First-principles data

With mBEEF, we obtain for thortveitite-type Sc2Si2O7 (+3% biaxial strain in the (100) plane, other dimensions held) a theoretical minimum vertical band gap of 4.630 eV.
Calculations on monoclinic KRbPdO2 (space group C2/m, No. 12) with M08-HX yield a theoretical minimum vertical band gap of 6.531 eV.
Calculations on monoclinic ScInGa2N4 (space group C2/m, No. 12) (on the lattice of ScInAl2N4) with WC yield a theoretical minimum vertical band gap of 2.019 eV.
Calculations on rhombohedral Cd4PbS5 (space group R3m, No. 160) (on the lattice of Cd4HgS5) with WC yield a theoretical minimum vertical band gap of 1.472 eV.
Calculations on orthorhombic K2PtS2 (space group Immm, No. 71) (+3% biaxial strain in the (010) plane, other dimensions held) with WC yield a theoretical minimum vertical band gap of 1.627 eV.
Calculations on tetragonal NaCdPO4 (space group I-4, No. 82) (+3% biaxial strain in the (100) plane, other dimensions held) with DD-RSH-CAM yield a theoretical minimum vertical band gap of 8.158 eV.
Calculations on orthorhombic SrAg2SiS4 (space group I222, No. 23) with r2SCAN+D3(BJ) yield a theoretical minimum vertical band gap of 1.531 eV.
With HSE06, we obtain for tetragonal BeSO4 (space group I-4, No. 82) a theoretical minimum vertical band gap of 9.180 eV.
Calculations on monoclinic InVO4 (space group P2/c, No. 13) (on the lattice of InTaO4) with HSE06 yield a theoretical minimum vertical band gap of 2.870 eV.
With DD-r2SCANH, we obtain for trigonal InGa7Se6S2 (space group P3m1, No. 156) a theoretical minimum vertical band gap of 2.136 eV.
With TPSS, we obtain for rhombohedral LuBiO3 (space group R-3, No. 148) (at 4 GPa) a theoretical minimum vertical band gap of 2.592 eV.
Calculations on rhombohedral Pb2Mg2S3Se (space group R-3m, No. 166) with r²SCAN yield a theoretical minimum vertical band gap of 1.604 eV.
Calculations on monoclinic In3GaSbPAs2 (space group Cm, No. 8) with HISS yield a theoretical minimum vertical band gap of 0.355 eV.
With GW (G₀W₀@HSE06), we obtain for monoclinic CdHg2ZnS4 (space group Cm, No. 8) a theoretical minimum vertical band gap of 1.502 eV.
With HSE06, we obtain for spinel CdIn2O4 (space group Fd-3m) (+2% biaxial strain in the (110) plane) a theoretical minimum vertical band gap of 2.435 eV.
Experimentally, unstrained BaAg2SiS4 (I-42m) has a smallest direct gap of 2.7 eV (powder, diffuse reflectance). Calculations on orthorhombic BaAg2SiS4 (space group I222, No. 23) (on the lattice of BaAg2SiSe4) with PBE0 yield a theoretical minimum vertical band gap of 3.263 eV.